Computed values

At the the study of adsorption in HSE06 (starting from r²SCAN's structures) level, a (110) slab of B18Ba2Sr (space group P4/mmm, no. 123) shows an O adsorption energy (HSE06) of -2.28 eV, a S adsorption energy (HSE06) of -3.00 eV and a HSE06 adsorption energy of O relative to that of S of 0.722 eV.

According to r²SCAN, against HSE06's band edges, the zinc self-interstitial in S2TeZn3 (space group Cc, no. 9) has a position of the defect's donor level below E_CBM of 0.90 eV and an energy separation between the deepest defect level and the nearest band edge of 0.90 eV.

According to DFT-r2SCAN, DyCo2Ge2 (space group I4/mmm) has a theoretical density of 9.01 g/cm3, a formation energy with respect to competing phases of -66 meV atom⁻¹ and a total density of states (TDOS) at E_F of 0.49 per eV per atom.

At the DFT-r2SCAN level, O7Pa2Pb2 (space group Fd-3m, no. 227) shows a ΔE_f of -2.86 eV/atom.

According to r²SCAN+rVV10, the (210) surface of Cd8Te7Se (space group F-43m) has a γ_surf of 0.57 J/m^2.

According to DFT-r2SCAN, BaHf3N4 (space group P63/mmc, no. 194) has a ΔE_f of -1.68 eV/atom.

At the DFT-r2SCAN level, RbRu2S2 (space group I4/mmm) shows an average volume per atom of 20.4 A^3/atom.

According to DFT-r2SCAN, BiHfNi (space group F-43m, no. 216) (without spin polarization) has a theoretical density of 12.35 g/cm3, an E_coh of 4.67 eV/atom and a total density of states (TDOS) at E_F of 0.558 per eV per atom.

According to DFT-r2SCAN, N3Y2Zr (space group P-3m1, no. 164) has a theoretical density of 6.33 g/cm3, a formation energy with respect to competing phases of 6 meV atom⁻¹, an E_coh of 6.69 eV/atom and a total density of states (TDOS) at E_F of 0.18 per eV per atom.

According to r²SCAN+rVV10, CdSSe4Zn4 (space group Imm2, no. 44) has an average volume per atom of 22.9 A^3/atom.

At the r²SCAN+rVV10 level, Tc2Ti3Zn (space group P-3m1, no. 164) shows a ΔE_f of -0.49 eV/atom.

According to DFT-r2SCAN, Co3CuY3 (space group Cmcm, no. 63) has a net magnetic moment μ of 0.00 μB/atom.

According to DFT-r2SCAN, O4STe (space group Cc, no. 9) has a bulk modulus of 25 GPa.

At the DFT-r2SCAN level, BGa7Gd24O48 (space group Cm, no. 8) shows a calculated energy band gap of 4.13 eV.

According to the study of a defect (r²SCAN, against HSE06's band edges), a silicon-for-gallium substitution in Ga6O14Sr5 (space group P21/c, no. 14) has a ΔH_f of the defect at E_F = E_VBM + E_g/2 in its most favorable growth limit of -0.25 eV.

According to r²SCAN+rVV10, tetragonal Cr2CuO4 (space group I41/amd, no. 141) has a bulk modulus of 187 GPa. When it is measured, the bulk modulus is 152 GPa (powder, 300 K, diamond-cell X-ray diffraction in helium).